| Crystal | Space group | System | Theory | Remark | Result | measured |
|---|---|---|---|---|---|---|
| monoclinic barium bismuthate | C2/m, #12 | - | PBE | - | V/N 17.1 Å^3/atom | volume = 16.42 Å³/atom (diffraction) |
| ordered In0.5Ga0.25Al0.25N | Cm, #8 | +2% uniaxial strain along [100] | PBE | - | V/N 13.6 Å^3/atom | - |
| fcc copper | - | - | PET-OMat-S (machine-learned potential) | - | V/N 11.8 Å^3/atom | volume = 11.81 Å³/atom (diffraction) |
| Ge1 O4 Zn3 | R3m, #160 | +1% biaxial strain in the (0001) plane | rev-vdW-DF2 | - | V/N 12.6 Å^3/atom | - |
| Cs2NaYCl6 | Fm-3m | - | HSE06 | - | computed bandgap 6.60 eV | - |
| Au3 In2 | P-3m1, #164 | - | PBE | - | V/N 22.0 Å^3/atom | - |
| Cd2ZnS3 | C2 | -1% biaxial strain in the (001) plane | Stillinger-Weber (force field) | - | strain-induced change in total energy 1.671 meV per atom; average in-plane stress (tensile positive) -1.188 GPa | - |
| ordered W0.5Mo0.5 | Cmme, #67 | - | r2SCAN | - | S-wave velocity of the polycrystalline material 3.143 km s⁻¹; elastic-constant Debye temperature T_D 415.6 K | - |
| ordered Hf0.5Ti0.5N | P-3m1, #164 | on the lattice of HfMoN2 | revPBE | - | density of states at the Fermi level 0.558 states/eV per atom; mean magnitude of the group velocity on the Fermi surface 4.056 10⁵ m/s | - |
| O6 Pb1 Sr2 Ti1 | P4/mmm, #123 | - | MACE-MPA-0 (machine-learned potential) | - | elastic stiffness c44 60.84 GPa; VRH Poisson's ratio 0.275; longitudinal wave speed c_L in a polycrystal 6.088 km s⁻¹; S-wave velocity of the polycrystalline material 3.393 km s⁻¹; elastic-constant Debye temperature T_D 467.5 K | - |
| W4S7Se | P3m1 | +2.4% uniaxial strain along [1-100] | PBE+D3(BJ) | - | lattice constant a 3.221 Å; c 24.33 Å; density 8.003 g/cm3; average nearest-neighbor distance ⟨d_NN⟩ 2.419 Å; shortest bond length from Se to its first coordination sphere 2.521 Å; longest Se–neighbour distance in the first coordination sphere 2.539 Å | - |
| Ca2OsH6 | Fm-3m | +2% biaxial strain in the (110) plane, other dimensions held | PBEsol | - | average nearest-neighbor distance ⟨d_NN⟩ 1.898 Å; shortest bond length from Ca to its first coordination sphere 2.529 Å; longest Ca–neighbour distance in the first coordination sphere 2.579 Å | - |
| Sn2Ge2SSe3 | Pm | - | rev-vdW-DF2 | - | V/N 24.7 Å^3/atom | - |
| Ba1 O9 Sr2 Zr3 | P-3m1, #164 | - | r2SCAN | - | E_form -3.61 eV/atom | - |
| AlSb | F-43m | +3% biaxial strain in the (001) plane, other dimensions held | PBE | - | hole effective mass m_h* harmonically averaged over directions 0.121 m0; strain-induced change in total energy 17.65 meV per atom; average in-plane stress (tensile positive) 2.922 GPa | unstrained AlSb (F-43m): hole mass = 0.4 m_e (mean value) |
| ordered Mg0.2Cd0.4Zn0.4Se | C2/m, #12 | - | MACE-MPA-0 (machine-learned potential) | without LO-TO splitting | highest phonon wavenumber at q = 0 (without LO–TO splitting) 217 1/cm | - |